Computed values

In the lab, unstrained CsO2 (I4/mmm) shows a highest zone-centre phonon of 1137 cm⁻¹ (300 K, Raman). Calculations on tetragonal caesium superoxide (+2% biaxial strain in (001), no Poisson relaxation) with PBEsol (remark: without LO-TO splitting) yield a highest Γ-point phonon frequency of 1190 1/cm.
When unstrained TiO2 (rutile, P42/mnm) is measured, the highest zone-centre phonon is 826 cm⁻¹ (B2g, highest Raman-active mode). Calculations on rutile titanium(IV) oxide (under biaxial strain of -0.75% in the (001) plane) with PBE (remark: without LO-TO splitting) yield a highest Γ-point phonon frequency of 783 1/cm.
With PET-OMat-S (machine-learned potential), we obtain for W2AlCuO8 (space group C2/c) (remark: without LO-TO splitting) a highest Γ-point phonon frequency of 851 1/cm.
With PET-OMAD-S (machine-learned potential), we obtain for GaCd3N (space group Pm-3m) (remark: without LO-TO splitting) a highest Γ-point phonon frequency of 381 1/cm.
Calculations on zinc metasilicate ilmenite with PET-MAD-S 1.6 (machine-learned potential) (remark: without LO-TO splitting) yield a highest Γ-point phonon frequency of 791 1/cm.
Calculations on hafnium(IV) telluride (HfTe2) (space group P-3m1) with optB88-vdW (remark: without LO-TO splitting) yield a highest Γ-point phonon frequency of 174 1/cm.
Calculations on an ultrathin sheet of MoSSe with Stillinger-Weber (force field) (remark: without LO-TO splitting) yield a highest Γ-point phonon frequency of 480 1/cm.
Calculations on sodium indate (NaInO2) (space group R-3m) with PBEsol (remark: without LO-TO splitting) yield a highest Γ-point phonon frequency of 533 1/cm.
With PBE, we obtain for ordered Mo0.5W0.5O3 (space group P4/mmm) (under biaxial strain of +0.5% in the (001) plane) (remark: without LO-TO splitting) a highest Γ-point phonon frequency of 942 1/cm.
Calculations on GeSi5 (space group Pmma) (at 4.5 GPa) with Tersoff (force field) (remark: without LO-TO splitting) yield a highest Γ-point phonon frequency of 563 1/cm.
With PET-OMAD-S (machine-learned potential), we obtain for MoNbN2 (space group P-3m1) (remark: without LO-TO splitting) a highest Γ-point phonon frequency of 585 1/cm.
Calculations on Mg2Zn3O5 (space group Imm2) with PBEsol (remark: without LO-TO splitting) yield a highest Γ-point phonon frequency of 577 1/cm.
With RPBE, we obtain for calcium magnesium nitride (CaMg2N2) (space group P-3m1) (remark: without LO-TO splitting) a highest Γ-point phonon frequency of 468 1/cm.
With PBE, we obtain for Ti2LuCsO6 (space group Amm2) (remark: without LO-TO splitting) a highest Γ-point phonon frequency of 699 1/cm.
With PBEsol, we obtain for ordered Hf0.5Zr0.5O2 (space group P21/c) (remark: without LO-TO splitting) a highest Γ-point phonon frequency of 784 1/cm.
As measured, unstrained PtSb2 (Pa-3) has a highest zone-centre phonon of 202 cm⁻¹ (single crystal, 295 K, far-infrared reflectivity). With PBEsol, we obtain for platinum diantimonide (PtSb2) (space group Pa-3) (cell parameters taken from PtBi2) (remark: without LO-TO splitting) a highest Γ-point phonon frequency of 161 1/cm.
With PBEsol, we obtain for LaZn2 (space group P6/mmm) (+2.25% shear strain between [1-100] and [0001]) (remark: without LO-TO splitting) a highest Γ-point phonon frequency of 168 1/cm.
Calculations on SnCN2 (space group R-3m) with optB88-vdW (remark: without LO-TO splitting) yield a highest Γ-point phonon frequency of 1830 1/cm.
With PET-MAD-S 1.6 (machine-learned potential), we obtain for ordered Ge0.875Si0.125 (space group P3m1) (remark: without LO-TO splitting) a highest Γ-point phonon frequency of 389 1/cm.
Calculations on FeB-type titanium monosilicide (uniaxial [001] strain of +3%) with PET-OMat-S (machine-learned potential) (remark: without LO-TO splitting) yield a highest Γ-point phonon frequency of 436 1/cm.
Calculations on cooperite (platinous sulfide) (under biaxial strain of +2% in the (001) plane) with PW91 (remark: without LO-TO splitting) yield a highest Γ-point phonon frequency of 451 1/cm.
With MACE-MPA-0 (machine-learned potential), we obtain for ZrHfGe2O8 (space group Amm2) (remark: without LO-TO splitting) a highest Γ-point phonon frequency of 776 1/cm.
With MEAM (force field), we obtain for Co3Fe2Mn (space group Pmmm) (remark: without LO-TO splitting) a highest Γ-point phonon frequency of 282 1/cm.
Calculations on ordered Mg0.5Cd0.5F2 (space group Cmmm) (under biaxial strain of +1.5% in the (010) plane) with LDA (remark: without LO-TO splitting) yield a highest Γ-point phonon frequency of 499 1/cm.